Calculated properties

* Si5C3Ge2 [R3m], +3% biaxial strain in the (0001) plane: PBE mean atomic volume 14.4 A^3/atom
* WHfSe2Te2 [P-6m2], -1% uniaxial strain along [11-20]: r2SCAN+D3(BJ) mean atomic volume 24.7 A^3/atom
* tetragonal PtInSn [P-4m2]: PBEsol mean atomic volume 21.9 A^3/atom
* C14 Laves phase TiFe2 [P63/mmc], +1.2% uniaxial strain along [0001]: PBE (remark: doubtful) mean atomic volume 12.8 A^3/atom; vs measured: unstrained TiFe2 (P63/mmc): volume 12.89 Å³/atom (diffraction)
* trigonal HfTe2 [P-3m1], -3% uniaxial strain along [1-100]: r2SCAN+rVV10 mean atomic volume 30.3 A^3/atom
* cubic NiSi2 [Fm-3m], +1.5% biaxial strain in the (001) plane: PBE mean atomic volume 13.6 A^3/atom; vs measured: unstrained NiSi2 (Fm-3m): volume 13.17 Å³/atom (diffraction)
* AgYO2 [P63/mmc]: PBEsol mean atomic volume 16.1 A^3/atom
* trigonal LaScF6 [P-3m1]: PBE mean atomic volume 15.2 A^3/atom
* rhombohedral Mg2AsF [R-3m], at 10 GPa: MACE-MPA-0 (machine-learned potential) mean atomic volume 14.6 A^3/atom
* La2ZnGe3Si3 [Amm2]: PBEsol mean atomic volume 20.6 A^3/atom
* antiperovskite Li3OCl, +1.5% biaxial strain in the (111) plane: r2SCAN mean atomic volume 11.9 A^3/atom
* Sr8V3Rh2 [P-4m2]: PBE mean atomic volume 34.9 A^3/atom
* cubic GeCr2O4 [Fd-3m]: SevenNet-l3i5 (machine-learned potential) (remark: not the ground state) mean atomic volume 12.1 A^3/atom
* orthorhombic Fe2CoPt [Amm2], -1.5% uniaxial strain along [001]: PBE mean atomic volume 12.7 A^3/atom
* Ga2AlAs3 [P3m1]: PET-MAD-S 1.6+D3(BJ) (machine-learned potential) mean atomic volume 22.5 A^3/atom
* orthorhombic ordered Zr0.5Ti0.5Si2 [F222], +1.6% biaxial strain in the (010) plane: PBE mean atomic volume 15.9 A^3/atom
* trigonal MgZn2O3 [P3m1], +0.75% biaxial strain in the (0001) plane: PBE+D3(BJ) mean atomic volume 12.1 A^3/atom
* hexagonal KGaSiO4 [P63]: LDA mean atomic volume 14.0 A^3/atom
* tetragonal Y2CuO4 [I4/mmm]: MACE-MPA-0 (machine-learned potential) mean atomic volume 12.7 A^3/atom
* orthorhombic GaAl2Sb3 [Imm2]: PBE mean atomic volume 30.1 A^3/atom
* SrLaNiO4 [Cmcm]: PBE mean atomic volume 13.2 A^3/atom
* CsCl-type LaTe: PET-MAD-S 1.6 (machine-learned potential) mean atomic volume 30.8 A^3/atom; vs measured: LaTe (Fm-3m): volume 33.11 Å³/atom (diffraction)
* trigonal GeHfCSn [P3m1]: PET-OMat-S (machine-learned potential) mean atomic volume 21.0 A^3/atom
* orthorhombic In2Ga2SbAs2P [Pmm2]: PBE mean atomic volume 27.3 A^3/atom